AgCoMn₂Sb₂ (R3m, no. 160), -3% uniaxial deformation along [112̄0] by MACE-MPA-0 (machine-learned potential) -> volume 19.3 Å³ per atom
rock-salt HfC (Fm-3m), -2% uniaxial strain along [001] by PET-MAD-S 1.6 (machine-learned potential) -> volume 12.3 Å³ per atom
Ag₂Se (I4/mmm, no. 139) by PBE+D3 -> volume 21.6 Å³ per atom [expt.: Ag2Se (P212121): volume = 19.80 Å³/atom (diffraction)]
β-Ge₃N₄, ε_biax = -3.6% in the (0001) plane by DFT (r2SCAN) -> volume 11.7 Å³ per atom
SiO₂ (P6₂22, no. 180), ε_biax = +1.5% in the (101̄0) plane by DFT (PBE) -> volume 14.2 Å³ per atom [expt.: unstrained SiO2 (P6222): volume = 13.23 Å³/atom (diffraction)]
AlSb, ε_biax = -4.5% in the (001) plane by r2SCAN+rVV10 -> volume 27.9 Å³ per atom [expt.: unstrained AlSb (F-43m): volume = 28.86 Å³/atom (diffraction)]
GeSi₅ (C2/m, no. 12) by PET-OMAD-S (machine-learned potential) -> volume 20.4 Å³ per atom
NbN (P6₃mc, no. 186), P = 6 GPa by PET-MAD-S 1.6 (machine-learned potential) -> volume 12.7 Å³ per atom [expt.: NbN (Fm-3m) at ambient pressure: volume = 10.52 Å³/atom (diffraction)]
L12-ordered Pd₃Co by DFT (PBEsol) -> volume 13.7 Å³ per atom
Ni₃CoSi₄ (R3, no. 146) by DFT (PBE) -> volume 11.3 Å³ per atom
Sn5C3 (P-43m) by PET-MAD-S 1.6 (machine-learned potential) -> volume 20.2 Å³ per atom
Ta5TiC6 (C2/m) by DFT (PBEsol) -> volume 10.8 Å³ per atom
In3GaO6 (R3) by DFT (PBE) -> volume 12.4 Å³ per atom
Co₃Mo (P6̄m2, no. 187) by PET-OMat-S (machine-learned potential) -> volume 12.1 Å³ per atom [expt.: Co3Mo (P63/mmc): volume = 11.69 Å³/atom (diffraction)]
HfSrSb₆ (Cm, no. 8), P = 6 GPa by DFT (PBE) -> volume 25.8 Å³ per atom
CuNa₂F₄ (P2₁/c, no. 14) by DFT (PBE) -> volume 13.0 Å³ per atom [expt.: volume = 12.26 Å³/atom (diffraction)]